First-principles data

We ran optB88-vdW on ZnB4Sn [Pmmm] (at 8 GPa) and found that its cell volume per atom is 10 Å³/atom. When ZnBi$_2$O$_6$ [Pmn2$_1$] (-1.2% uniaxial strain parallel to [010]) is calculated with MACE-MPA-0 (machine-learned potential), the cell volume per atom is 14 Å³/atom. When FeCoNi$_6$ [P4/mmm] is calculated with DFT-PBEsol, the cell volume per atom is 11 Å³/atom. When Te$_2$As$_2$S [C2/m] ((100) in-plane biaxial strain of +2.4%) is calculated with PET-OMat-S+D3(BJ) (machine-learned potential), the cell volume per atom is 26 Å³/atom. We ran DFT-PBE on PbSnSe$_2$ [R$\bar{3}$m] and found that its cell volume per atom is 29 Å³/atom. When Ag$_5$CuSn$_2$ [Pmm2] (+0.75% uniaxial strain parallel to [100]) is calculated with DFT-PBE, the cell volume per atom is 19 Å³/atom. When Bi$_2$AlFeO$_6$ [R3] (-3% uniaxial strain parallel to [0001]) is calculated with DFT-PBEsol (remark: not the ground state), the cell volume per atom is 11 Å³/atom. We ran DFT (LDA) on MnFe$_2$Ni$_3$ [P4/mmm] ((001) in-plane biaxial strain of -1.6%) and found that its cell volume per atom is 10 Å³/atom. When NbMoN$_2$ [P$\bar{6}$m2] (at p = 10 GPa) is calculated with DFT-PBEsol, the cell volume per atom is 10 Å³/atom. When Mg$_2$HgZnO$_4$ [Amm2] is calculated with MACE-MPA-0 (machine-learned potential), the cell volume per atom is 14 Å³/atom. We ran DFT-PBEsol on MoSiC$_2$ [P$\bar{4}$m2] ((001) in-plane biaxial strain of +1%) and found that its cell volume per atom is 12 Å³/atom. We ran PET-OMAD-S (machine-learned potential) on SnP [P$\bar{6}$m2] and found that its cell volume per atom is 21 Å³/atom. We ran SevenNet-0 (machine-learned potential) on AlLuO$_3$ [P$\bar{3}$m1] and found that its cell volume per atom is 11 Å³/atom. When B2 NiMn [Pm-3m] (at 4 GPa) is calculated with DFT-PBE, the cell volume per atom is 12 Å³/atom. As measured, NiMn (Pm-3m) at ambient pressure has a volume of 13.23 Å³/atom (diffraction). When Ta2NbW2C5 [R-3m] (-3% biaxial strain in the (0001) plane) is calculated with DFT-PBEsol, the cell volume per atom is 10 Å³/atom. When ordered Ge$_{0.75}$Si$_{0.25}$ [R3m] is calculated with GFN1-xTB (tight binding), the cell volume per atom is 24 Å³/atom. When K$_4$Bi$_3$ [Cmcm] is calculated with PET-OMat-S (machine-learned potential), the cell volume per atom is 44 Å³/atom. When SrPbTi2O6 [Imm2] (+1.5% uniaxial strain along [001]) is calculated with DFT-PBE, the cell volume per atom is 13 Å³/atom. We ran rev-vdW-DF2 on BN [P$\bar{6}$m2] (+1.5% uniaxial strain parallel to [11$\bar{2}$0]) and found that its cell volume per atom is 9 Å³/atom. Measurements on unstrained BN (F-43m) find a volume of 5.91 Å³/atom (diffraction). We ran DFT-PBE on SrCaSn2O6 [P4/mmm] and found that its cell volume per atom is 14 Å³/atom. We ran DFT-PBE on TaNb4C5 [R-3m] and found that its cell volume per atom is 11 Å³/atom. We ran DFT-PBE on In3Cu5O4 [C2/m] and found that its cell volume per atom is 17 Å³/atom. We ran non-SCC DFTB (tight binding) on high tridymite (SiO$_2$) ((10$\bar{1}$0) in-plane biaxial strain of +1.6%) and found that its cell volume per atom is 16 Å³/atom. Experimentally, unstrained SiO2 (P63/mmc) has a volume of 15.23 Å³/atom (diffraction). When zinc-blende AlSb is calculated with DFT-PBEsol, the cell volume per atom is 29 Å³/atom. In the lab, it shows a volume of 28.86 Å³/atom (diffraction).